DFT results

Formula  Symmetry  System  Theory  Remark  Result  expt.
Pb2Sb2O5  #164  -  rev-vdW-DF2  -  ΔHf -1.06 eV atom⁻¹  -
theta-Al2Cu  #140  -  EAM (force field)  -  cell volume per atom 15.8 Å3/atom  volume 14.96 Å³/atom (diffraction)
ScInO3  #161  -  PW91  -  Debye characteristic temperature from elastic data 502.9 K  -
LaH2F  P6/mmm  -3% uniaxial strain along [11-20], other dimensions held  HSE06@PBE  -  computed lowest direct bandgap 3.209 eV  -
Ag2TaNbO6  #146  fixed Na2TaNbO6 cell  HSE06@PBE  -  computed electronic band gap 3.65 eV  -
AuGaSeTe  #160  -  AM05  -  computed electronic band gap 0.00 eV  -
BaWSb2  I4/mmm  -  r²SCAN  doubtful  D(E) averaged from about 0.2 eV below to about 0.2 eV above EF 0.352 states/eV per atom  -
Pb2ZrTiO6  #160  -  GW (G₀W₀@PBE)  -  computed lowest direct bandgap 3.918 eV  -
Ba2TiSnO6  #225  -  PBEsol  -  ΔHf -2.81 eV atom⁻¹  -
Fe4In3C2  #123  -  PBE  -  lattice constant a 9.241 Å; c-axis lattice parameter 2.864 Å  -
columbite TiO2  -  -  vdW-DF-cx  -  computed electronic band gap 2.64 eV  TiO2 (Pbcn): band gap 3.18 eV (powder, nanostructure, valence-loss EELS and UV-VIS diffuse reflectance)
Cd3CS  #47  -  LDA  -  cell volume per atom 19.3 Å3/atom  -
Ta5N6  #193  uniaxial [11-20] strain of -0.8%  PBE  doubtful  D(E) averaged from about 0.4 eV below to about 0.4 eV above EF 0.278 states/eV per atom  -
CoNi2Cu  #12  +2% isotropic strain within the (001) plane  PBE  -  D(E) averaged from about 0.2 eV below to about 0.2 eV above EF 1.061 states/eV per atom; average Fermi velocity 2.630 10⁵ m/s; spin polarization near the Fermi level -66.91 %; largest local magnetic moment (spin contribution) 1.714 μ_B  -
hexagonal KLiSO4  -  -  PBEsol+D3  -  cell volume per atom 13.8 Å3/atom  volume 14.12 Å³/atom (diffraction)
HfZr3Se8  #164  +0.5% isotropic strain within the (0001) plane  HSEsol  -  computed lowest direct bandgap 0.782 eV  -
Sc2InGaN4  P2/m  -  LDA  -  cell volume per atom 10.9 Å3/atom  -
rock-salt NaBr  -  -  PBE  -  ΔHf -1.65 eV atom⁻¹  formation enthalpy -361 kJ/mol, or -1.87 eV/atom (cubic, 298 K)
rhombohedral Sb  #166  uniaxial [11-20] strain of +1.5%  PBE  doubtful  D(E) averaged from about 0.2 eV below to about 0.2 eV above EF 0.065 states/eV per atom  -
YScInN3  #12  C2/m ordered phase, 57% dissimilar pairs  LDA (VWN)  doubtful: it includes the strain energy of another functional's geometry  total energy minus that of the C2/m configuration in which 71% of pairs are unlike -14.10 meV per atom  -
hcp Cd  -  -2% isotropic strain within the (0001) plane  AM05  -  lowest ω_opt(Γ) (< 0 if imaginary) 51.89 cm-1  -
CaV2O6  C2/m  at 1.5 GPa  PBE  -  lowest ω_opt(Γ) (< 0 if imaginary) 105.8 cm-1; ε∞ (isotropic average) 4.029; directionally averaged long-wavelength refractive index 2.007  -
SnGe7  #215  -  PBEsol  -  cell volume per atom 24.3 Å3/atom  -
Cu2NiSnS4  I-42m  -  MACE-MPA-0 (machine-learned potential)  -  ΔHf -0.33 eV atom⁻¹  -